Computed values

[PET-MAD-S 1.6 (machine-learned potential)] MgPb2Sn3Te6 (C2/m, monoclinic): energy of formation = -0.47 eV per atom
[DFT (LDA)] RbCoBiCl6(11-20) slab (P312, trigonal), 13.4 Å film: net moment = 0.33 μB per atom
[DFT-PBEsol] LaAg4Al2 (I4/mmm, tetragonal): density of states within about 0.2 eV of the Fermi level = 0.397 states/eV per atom, shear modulus (Hill average) = 36.04 GPa, Young's modulus (Hill average) = 96.38 GPa, elastic constant C11 = 157.7 GPa, elastic constant C12 = 84.74 GPa, elastic constant C13 = 52.23 GPa
[DFT-HSE06] Sc2Pt2Ga (Immm): density of states within about 0.2 eV of the Fermi level = 0.383 states/eV per atom
[DFT-PBEsol] Nb4CoP (P4/mcc, tetragonal): density of states within about 0.4 eV of the Fermi level = 0.893 states/eV per atom
[HISS] Li2Nb2Se3S(11-20) slab (P3m1, trigonal), 8.6 Å film (remark: doubtful: it includes the strain energy of another functional's geometry): surface energy = 1.31 J/m²
[DFT-r2SCAN] CoNi3 (R-3m): net moment = 1.03 μB per atom [lab value: CoNi3 (alloy, Fm-3m): saturation moment per atom = 0.9625 μB (magnetic induction)]
[MS-PBEl] Cu3Sn (I4/mmm): density of states within about 0.2 eV of the Fermi level = 0.234 states/eV per atom, mean Fermi velocity = 10.00 10⁵ m/s
[DFT-HSE06] CaIrO4(010) slab (P2_1/c, monoclinic), 7.7 Å film (remark: doubtful): net moment = 0.16 μB per atom
[DFT-r2SCAN] Ga2S2Te (I41md), Bi substituting for S, 1 in 16: net spin moment of the cell = 1 μB, largest spin moment on one atom = 0.149 μB
[DFT-r2SCAN] YCu4In (F-43m, cubic), Pb replacing In (PbIn), 1 in 8: lattice constant a = 7.193 Å, mean distance from the doped site to its 16 nearest neighbours = 3.049 Å, change in volume per atom = 0.531 %
[DFT-PBEsol] Au4Zn3In (Pmma, orthorhombic), Cd replacing In (CdIn), 1 in 4: mean distance from the doped site to its 14 nearest neighbours = 2.983 Å, change in volume per atom = -0.395 %